Experimentally, PbSe2Ta (P-6m2) has a Debye temperature of 144 K (single crystal, calorimetric, low-temperature heat capacity). r2SCAN+D4 predicts that PbSe2Ta (space group P-6m2) has a speed of sound for longitudinal waves of 3.26 km s⁻¹, a transverse sound velocity vt of 1.59 km s⁻¹ and a Debye temperature TD of 162 K. As measured, GdRh (Pm-3m) has a = 3.442 Å (CsCl type). PBE gives GdRh (space group Pm-3m) a lattice parameter along the a axis of 3.464 Å. Experiment gives WOF4 (C2/m) a formation enthalpy of -1500 kJ/mol (alkaline hydrolysis calorimetry). r2SCAN predicts that tungsten oxytetrafluoride (space group P-1) has an E_f of -2.8 eV atom⁻¹. As measured, RuO2 (P42/mnm) has a highest zone-centre phonon of 716 cm⁻¹ (rutile, single crystal, B2g, highest of Raman-active modes only, Raman scattering). HSE06+D3 predicts that RuO2 (space group P42/mnm) (remark: without LO-TO splitting) has a highest Γ-point phonon frequency of 810 cm-1. In the lab, Sc5Sn3 (P63/mcm) shows a volume of 22.85 Å³/atom (diffraction). r2SCAN gives Sc5Sn3 (space group P63/mcm) a mean atomic volume of 23 Å^3/atom. Experimentally, ThSi (Pnma) has a formation enthalpy of -126 kJ/mol, or -0.653 eV/atom (298 K). HSE06 gives thorium monosilicide (space group Pnma) an E_f of -0.8 eV atom⁻¹. revPBE predicts that HgCr2Se4 (space group Fd-3m) has a mean atomic volume of 24 Å^3/atom. As measured, B4C (rhombohedral, R-3m) has a static permittivity of 10. r2SCAN gives boron carbide (space group Cm) a total (electronic + ionic) dielectric constant of 8. Experimentally, EuTiO3 (Pm-3m) has a Young's modulus of 280 GPa (from the resonant ultrasound elastic moduli of Li et al.), a C11 of 307.2 GPa (cubic perovskite, single crystal, 288 K, resonant ultrasound spectroscopy) and a C12 of 107.1 GPa (at 288 K, by resonant ultrasound spectroscopy, on a single crystal). RPBE predicts that europium titanate (space group Pm-3m) has a G (polycrystalline average) of 94.0 GPa, a Young's modulus (isotropic average) of 236 GPa, an isotropic Poisson's ratio of 0.257, an elastic stiffness coefficient c11 of 295 GPa, an elastic stiffness coefficient c12 of 95.4 GPa and an elastic stiffness coefficient c13 of 95.4 GPa. In the lab, BiSI (Pnma) shows a = 8.516, b = 4.176, c = 10.264 Å (powder, 300 K, synchrotron XRD, on the paper's own axes). r2SCAN0 gives demicheleite-(I) (BiSI) (space group Pnma) a lattice parameter along the a axis of 8.755 Å, a b lattice parameter of 4.181 Å and a c of 10.632 Å. revPBE predicts that szomolnokite (FeSO4·H2O) (space group C2/c) has an elastic stiffness coefficient c33 of 55.9 GPa, an elastic stiffness coefficient c44 of 19.9 GPa and an elastic stiffness coefficient c66 of 28.6 GPa. Measurements on Tc (P63/mmc) find a bulk modulus of 281 GPa. r2SCAN predicts that hexagonal close-packed technetium has an incompressibility of 319 GPa.